Crystal  Space group  System  measured  Theory  Remark  Result
omega-Ti  -  uniaxial strain ε = -1% along [1-100]  unstrained Ti (P63/mmc): volume = 17.66 Å³/atom (diffraction)  r²SCAN  -  atomic volume 16.9 Å³ per atom
B4P3N  P-43m, #215  -  -  PBE  doubtful  static dielectric constant 9.7